Calculated properties

Ba5In intermetallic [P4/mmm], +1.2% (100) biaxial strain by AM05 → electronic density of states near the Fermi level (within about 0.2 eV) 1.480 states/eV per atom
Cs2TeSOF4 [Cm] by DFT (r2SCAN) → E_form -2.03 eV per atom
CoPt2Pd intermetallic [P4/mmm] by DFT (PBEsol) → C12 116.3 GPa, C13 188.4 GPa, C33 341.2 GPa, C44 117.8 GPa, largest atomic spin magnetic moment 2.016 μ_B, isotropic Poisson ratio (VRH) 0.314
1T-SnS2, uniaxially strained by -1% along [1-100] by rev-vdW-DF2 → average volume per atom 22.9 Å3/atom
Sb2ZrO5 [Cmc2_1] by DFT (r2SCAN) (remark: doubtful: two programs disagree under PBEsol) → hole effective mass (harmonic mean over directions) 1.425 m₀
barium copper phosphide (BaCu2P4) [I4/mmm] by LAK (remark: doubtful: it includes the strain energy of another functional's geometry) → E_form -0.47 eV per atom
kesterite SnZnCu2Se4 [I-4] by DFT (PBEsol) (remark: without LO-TO splitting) → ω_max(Γ) 222 cm^-1; vs lab value: highest zone-centre phonon = 236 cm⁻¹ (powder, Raman)
4H-SiC, -0.5% (11-20) biaxial strain by hybrid DFT (HSE06) → computed VBM–CBM gap 3.13 eV; vs lab value: unstrained SiC (4H, P63mc): band gap = 3.2 eV (indirect)
YInSc2Al2N6 [Cm], +3% shear strain between [001] and [010] by hybrid DFT (HSE06) → computed smallest valence-to-conduction band gap at the same k-point 2.612 eV
half-Heusler PtTiGe, ε = +2% along [111], all other strain components zero by PET-MAD-S 1.6+D3(BJ) (machine-learned potential) → strain energy per atom 5.627 meV/atom, uniaxial stress (tension positive) 5.159 GPa
CaAg4Zn2 intermetallic [I4/mmm] by HISS → computed VBM–CBM gap 0.00 eV
CaZr2Ir2 intermetallic [I4/mmm], +3% (001) biaxial strain by DFT (PBEsol) → electronic density of states near the Fermi level (within about 0.2 eV) 0.782 states/eV per atom, strain energy per atom 18.10 meV/atom, mean biaxial stress (tension positive) 4.307 GPa
magnesium molybdenum oxide (MgMoO4) [C2/c] by HSE06+BSE → Eb (lowest direct exciton) 1.205 eV, optical gap (lowest bright exciton) 3.203 eV, refractive index n at 589 nm with electron-hole interaction 2.233; vs lab value: MgMoO4 (C2/m): refractive index = 1.84 (powder, at 589 nm, greatest principal value, grain immersion in white light)
Hf4ZnCu intermetallic [P4/mmm] by DFT (PBEsol) → bulk resistivity at room temperature 46.7 μΩ·cm
Mg3PbSSe3 [Pmm2] by OFR2 → effective mass of electrons 0.50 m₀
TiTaAgC [R3m] by PET-MAD-S 1.6 (machine-learned potential) → C44 23.96 GPa, isotropic Poisson ratio (VRH) 0.358, polycrystalline P-wave velocity 4.645 km/s, aggregate shear-wave velocity VS 2.182 km/s, Debye temperature from elastic constants 300.6 K
ordered Ti2Ge0.5Si0.5C [P-6m2] by mBEEF → electronic density of states near the Fermi level (within about 0.2 eV) 0.383 states/eV per atom
scandium sodium telluride (ScNaTe2) [P-3m1] by vdW-DF2 → hole effective mass (harmonic mean over directions) 0.303 m₀, shear modulus (VRH average) 18.28 GPa, E_Hill 45.80 GPa, C11 65.77 GPa, C12 23.33 GPa
Ru2CaGeAs [I4mm], +0.5% (100) biaxial strain by r²SCAN+SOC → average volume per atom 18.1 Å3/atom
ordered Ge0.6Si0.4 [R-3m], +4.5% (0001) biaxial strain by hybrid DFT (HSE06) → computed VBM–CBM gap 0.30 eV; vs lab value: Ge0.6Si0.4 (alloy, amorphous): optical gap = 1.41 eV (film, hydrogenated alloy)
V [Im-3m], ε = +1.5% along [111], all other strain components zero by r²SCAN+rVV10 → electronic density of states near the Fermi level (within about 0.2 eV) 1.707 states/eV per atom, mean Fermi velocity ⟨vF⟩ 4.062 10⁵ m/s, unscreened plasma energy averaged over polarisation directions 8.119 eV, basal-plane Drude plasma energy ħω_p 8.095 eV, Drude ħω_p (c-axis component) 8.168 eV, direction-averaged ρλ 3.553 10⁻¹⁶ Ω m²; vs lab value: unstrained V (Im-3m): plasma energy = 4.9 eV (295 K, Drude fit), plasma energy = 5.29 eV (from infrared Drude fit, optical), plasma energy = 4.92 eV (from infrared Drude fit, optical)
CsLiZnTe2 [I-4m2] by DFT-LDA (remark: doubtful: it includes the strain energy of another functional's geometry) → E_form -0.88 eV per atom
GaAl2BP4 [R3m], +2.4% biaxial strain in the (0001) plane by GFN1-xTB (tight binding) → strain energy per atom 11.38 meV/atom, mean biaxial stress (tension positive) 3.755 GPa
BaSnF6 [Fm-3m] by DFT (PBEsol) (remark: without LO-TO splitting) → ω_max(Γ) 582 cm^-1